compound	symmetry	system	theory	remark	result	lab value
AgV(SO4)2	R-3	-	r²SCAN+SOC	-	magnetocrystalline anisotropy coefficient -0.13 MJ/m³; magnetic anisotropy ΔE -0.11 meV per magnetic atom	-
Mn₂CoBa₃O₉	C2/m, no. 12	-	r2SCAN	-	spin-wave velocity along the fastest direction 18 km/s	-
Pt₃Pd₆Ca₂Sr	R-3m, no. 166	-	r2SCAN	-	EFG asymmetry parameter η at the Pd site 0.24	-
Pu₂CsO₆	P-1, no. 2	-	r2SCAN	-	calculated E_g (direct) 0.80 eV	-
Ir₂Tm	Fd-3m, no. 227	-	r2SCAN	-	EFG V_zz (Ir) -22.3 ×10²¹ V/m²; EFG asymmetry parameter η at the Ir site 0.00; magnitude of C_Q(Ir) 440 MHz; highest Ir NQR frequency 220 MHz	-
Ru₂MgBa₃O₉	P-3m1, no. 164	-	r²SCAN+SOC	-	ruthenium orbital moment m_orb for S ∥ c -0.015 Bohr magnetons; orbital magnetic moment of ruthenium with spins along the a axis -0.013 Bohr magnetons	-
CoFeSrSi₂	I-4m2, no. 119	-	r²SCAN+SOC	-	magnetocrystalline anisotropy coefficient -0.063 MJ/m³; magnetic anisotropy ΔE -0.017 meV per magnetic atom	-
ZnFeZr₂	P4/mmm, no. 123	-	r²SCAN+SOC	-	magnetocrystalline anisotropy coefficient 0.10 MJ/m³; magnetic anisotropy ΔE 0.045 meV per magnetic atom	-
perovskite TmLaO₃	-	La antisite on the Tm site, in the growth that favours it most	r²SCAN with HSE06 band edges	further charges may be stable	defect formation energy ΔH_D,q (q = 0, E_F = E_V) 0.99 eV	-
Rh2AuZn3	Cmmm	197Au Mössbauer spectrum	r2SCAN	-	Au quadrupole splitting 2.58 mm/s; EFG V_zz (Au) 24.0 ×10²¹ V/m²; EFG asymmetry parameter η at the Au site 0.27	-
PuKCl₆	C2/m, no. 12	-	r²SCAN+rVV10	-	occupied K 3p band center relative to the valence band maximum -11.87 eV; occupied Pu 5f band center relative to the valence band maximum -1.44 eV	-
monoclinic Cu₂GeS₃	-	on the r2SCAN structure	G0W0@PBE	-	calculated VBM–CBM gap 0.73 eV	band gap 1.59 eV (exciton photoluminescence)
Si₀.₁₅₆₂₅Ge₀.₇₁₈₇₅Sn₀.₁₂₅–Ge heterointerface, pseudomorphic on Ge(001)	-	-	HSE06+SOC	-	ΔE_c (second layer relative to the first layer) -0.047 eV; ΔE_v (first layer relative to the second layer) 0.069 eV; calculated band gap E_g of the first layer 0.694 eV	-
Fe4ZnGa11	P2/m	-	r2SCAN	-	paramagnetic Curie–Weiss temperature -626 K	-
OsTlKCl₆	C2, no. 5	-	r²SCAN+rVV10	-	effective mass of electrons 8.40 m0	-
Al₄PdNiCo₂	R-3m, no. 166	-	r²SCAN+SOC	-	cobalt orbital moment m_orb for S ∥ c 0.040 Bohr magnetons; orbital magnetic moment of cobalt with spins along the a axis 0.040 Bohr magnetons	-
CuLi₂P₂O₇	C2/c, no. 15	at 300 K	r2SCAN	-	Γ_4ph as a percentage of Γ_total for heat-carrying phonons 10; tunnelling contribution as a percentage of thermal conductivity 8	-
Sc8Ru2Au	Imm2	-	r2SCAN	-	EFG V_zz (Au) -11.0 ×10²¹ V/m²; EFG asymmetry parameter η at the Au site 0.17	-
CoRuIr	Imm2	-	r2SCAN	-	EFG asymmetry parameter η at the Co site 0.08; EFG asymmetry parameter η at the Ru site 0.20	-
CuLa	Cmcm, no. 63	-	r2SCAN	-	magnitude of C_Q(Cu) 27.9 MHz; highest Cu NQR frequency 14.2 MHz	-
Pt₃Pd₂Eu	P6/mmm, no. 191	-	r2SCAN	-	EFG V_zz (Eu) -3.70 ×10²¹ V/m²; EFG asymmetry parameter η at the Eu site 0.40; magnitude of C_Q(Eu) 80.7 MHz; highest Eu NQR frequency 23.5 MHz	-
CaCu5-type Co₅La	-	-	r2SCAN	-	unscreened plasma frequency 4.04 eV; Fermi velocity v_F (rms) 3.45 ×10⁵ m/s; ρ_0λ product 12.5 ×10⁻¹⁶ Ω m²; lowest plasma frequency ω_p 3.80 eV; maximum Drude plasma frequency 4.48 eV; resistivity–mean free path product along the best axis 11.5 ×10⁻¹⁶ Ω m²	-
Ti₀.₈Y₀.₂O₁.₉/single-layer MoS₂ insulator-semiconductor interface	-	-	r²SCAN with hybrid band edges	a learned potential made the glass; this method failed its lab check	ΔE_c (insulator relative to the semiconductor) 0.933 eV	-
MgPtAl2	Cmcm	-	r2SCAN	-	EFG V_zz (Pt) 11.4 ×10²¹ V/m²; EFG asymmetry parameter η at the Pt site 0.16	-